Calculated properties

| Crystal | Space group | System | measured | Theory | Remark | Result |
|---|---|---|---|---|---|---|
| Sr4CuCrO6 | Cmcm | - | - | DFT (r2SCAN) | - | largest local magnetic moment (spin contribution) 3.000 Bohr magnetons |
| orthorhombic Co<sub>2</sub>ZrWO<sub>8</sub> | Amm2 | - | - | hybrid DFT (HSE06) | not the ground state | largest local magnetic moment (spin contribution) 2.920 Bohr magnetons |
| Mo3ReS8 | No. 187 | (0001) in-plane biaxial strain of +3%, no out-of-plane cell relaxation | - | PBE+D3(BJ) | - | largest local magnetic moment (spin contribution) 0.328 Bohr magnetons; total energy per atom referenced to zero strain 18.45 meV/atom; average in-plane stress (tensile positive) 5.601 GPa |
| monoclinic CuV<sub>2</sub>O<sub>6</sub> (copper metavanadate) | C2/m | - | CuV2O6 (triclinic, P-1): ordered moment 0.7 μB (for Cu, 0 K, powder neutron diffraction with NMR extrapolation) | BLYP | - | largest local magnetic moment (spin contribution) 0.553 Bohr magnetons |
| monoclinic Ca<sub>3</sub>MnCr<sub>2</sub>O<sub>8</sub> | P2<sub>1</sub> | - | - | DFT (r2SCAN) | - | largest local magnetic moment (spin contribution) 3.060 Bohr magnetons |
| rhombohedral Li<sub>2</sub>CoMn<sub>3</sub>O<sub>8</sub> | R3m | -1% biaxial strain in the (0001) plane | - | PBEsol+U | - | largest local magnetic moment (spin contribution) 3.007 Bohr magnetons |
| rhombohedral AgCrSe<sub>2</sub> (silver chromium diselenide) | R3m | spins alternating (10-11) planes | AgCrSe2 (R3m): ordered moment 2.53 μB (for Cr, at 1.5 K, by neutron diffraction, on a powder) | DFT-PBEsol | - | largest local magnetic moment (spin contribution) 2.787 Bohr magnetons; energy difference ΔE relative to the ferromagnetically initialised solution 26.78 meV per Cr atom |
| CuCr4AlS8 | F-43m | - | ordered moment 2.2 μB (for Cr, 2 K, powder neutron diffraction) | BLYP | - | largest local magnetic moment (spin contribution) 3.013 Bohr magnetons |
| rhombohedral GdZnPO | R-3m | +0.5% uniaxial strain along [1-100] | - | DFT-PBEsol | - | largest local magnetic moment (spin contribution) 6.763 Bohr magnetons; total energy per atom referenced to zero strain 0.182 meV/atom; longitudinal stress in uniaxial tension (+) or compression (−) 0.800 GPa |
| Ba2CoZnS4 | P4/mmm | - | - | DFT (r2SCAN) | doubtful | largest local magnetic moment (spin contribution) 1.798 Bohr magnetons |
| tetragonal PaBr<sub>4</sub> (protactinium tetrabromide) | I4<sub>1</sub>/amd | - | - | DFT-PBEsol | - | largest local magnetic moment (spin contribution) 0.922 Bohr magnetons |
| rhombohedral MnHfO<sub>3</sub> | R3c | - | - | DFT-PBEsol | not the ground state | largest local magnetic moment (spin contribution) 4.407 Bohr magnetons |
| orthorhombic NaFe<sub>2</sub>F<sub>7</sub> | Cmmm | - | - | PBE+U | - | largest local magnetic moment (spin contribution) 4.410 Bohr magnetons |
| tetragonal Rb<sub>2</sub>CdFeF<sub>6</sub> | P4/mmm | - | - | DFT (r2SCAN) | - | largest local magnetic moment (spin contribution) 3.680 Bohr magnetons |
| orthorhombic Cd<sub>4</sub>Co<sub>6</sub>MoO<sub>16</sub> | Fmm2 | - | - | PBE+U | - | largest local magnetic moment (spin contribution) 2.980 Bohr magnetons |
| monoclinic LiFeS<sub>2</sub>O<sub>8</sub> | C2/m | at 4 GPa | LiFeS2O8 (P21/c) at ambient pressure: ordered moment 4.33 μB (for Fe, 1.85 K, neutron powder diffraction) | SCAN | - | largest local magnetic moment (spin contribution) 4.182 Bohr magnetons |
| monoclinic Hf<sub>2</sub>TiVO<sub>8</sub> | Pm | - | - | DFT-PBEsol | - | largest local magnetic moment (spin contribution) 0.909 Bohr magnetons |
| orthorhombic Fe<sub>2</sub>GaO<sub>4</sub> | Imma | -1% biaxial strain in the (100) plane | - | DFT-PBEsol | - | largest local magnetic moment (spin contribution) 3.564 Bohr magnetons; total energy per atom referenced to zero strain 2.145 meV/atom; average in-plane stress (tensile positive) -3.031 GPa |
| cubic FeNi<sub>2</sub>Cd<sub>3</sub> | Fd-3m | - | - | DFT-PBE | - | largest local magnetic moment (spin contribution) 2.860 Bohr magnetons |
| monoclinic LuFe<sub>2</sub>O<sub>4</sub> | C2/m | -2% biaxial strain in the (001) plane | - | PW91 | - | largest local magnetic moment (spin contribution) 3.610 Bohr magnetons |
| monoclinic La<sub>4</sub>CoO<sub>7</sub> | C2/m | - | - | DFT (r2SCAN) | - | largest local magnetic moment (spin contribution) 2.490 Bohr magnetons |
| monoclinic LiAgMn<sub>2</sub>O<sub>4</sub> | P2/m | - | - | DFT-PBE | - | largest local magnetic moment (spin contribution) 3.579 Bohr magnetons |
| cubic FePd (iron palladium) | Pm-3m | - | FePd (P4/mmm): ordered moment 2.9 μB (for Fe, neutron diffraction) | DFT-PBE | not the ground state | largest local magnetic moment (spin contribution) 3.090 Bohr magnetons |
| tetragonal AgVO<sub>2</sub> | P4<sub>1</sub>2<sub>1</sub>2 | - | - | PBE+U | - | largest local magnetic moment (spin contribution) 1.890 Bohr magnetons |